When Ir1 Na1 S1 Se1 (R3m) is calculated with DFT (PBEsol) (remark: without LO-TO splitting), the top zone-centre optical mode is 350 cm^-1.
We ran DFT (PBEsol) on Li1 Sn1 Y2 (P4/mmm) (remark: without LO-TO splitting) and found that its top zone-centre optical mode is 343 cm^-1.
When Cd1 Hg6 S7 (R3m) is calculated with DFT (PBEsol) (remark: without LO-TO splitting), the top zone-centre optical mode is 287 cm^-1.
When Ag2 Bi1 Cl6 K1 (R-3) is calculated with r2SCAN meta-GGA (remark: without LO-TO splitting), the top zone-centre optical mode is 246 cm^-1.
We ran HSE06 hybrid DFT on Cu3Au-type PtCu3 (uniaxially strained by +2% along [110]) (remark: without LO-TO splitting) and found that its top zone-centre optical mode is 224 cm^-1.
We ran SevenNet-0 (machine-learned potential) on Ge1 Na2 S3 Te1 Zn1 (Cm) (remark: without LO-TO splitting) and found that its top zone-centre optical mode is 348 cm^-1.
When B3 N2 P1 (I-4m2) (uniaxially strained by +1.5% along [100]) is calculated with PET-OMat-S (machine-learned potential) (remark: without LO-TO splitting), the top zone-centre optical mode is 967 cm^-1.
When Hg1 Se1 Te3 Zn3 (R3m) (P = 3 GPa) is calculated with Stillinger-Weber (force field) (remark: without LO-TO splitting), the top zone-centre optical mode is 316 cm^-1.
When hexagonal CdS (uniaxially strained by -1% along [1-100]) is calculated with r2SCAN meta-GGA (remark: without LO-TO splitting), the top zone-centre optical mode is 298 cm^-1. As measured, CdS (F-43m) has a highest zone-centre phonon of 246 cm⁻¹ (film, 4.1 nm, 100 K, in situ resonant Raman).
When S2 Sn1 Zn1 (P3m1) is calculated with r2SCAN meta-GGA (remark: without LO-TO splitting), the top zone-centre optical mode is 318 cm^-1.
When Ge1 P2 (Pa-3) (P = 8 GPa) is calculated with MACE-MPA-0 (machine-learned potential) (remark: without LO-TO splitting), the top zone-centre optical mode is 495 cm^-1.
When S1 Se3 Sn1 Zr1 (P3m1) (P = 1.5 GPa) is calculated with r2SCAN+D3(BJ) (remark: without LO-TO splitting), the top zone-centre optical mode is 316 cm^-1.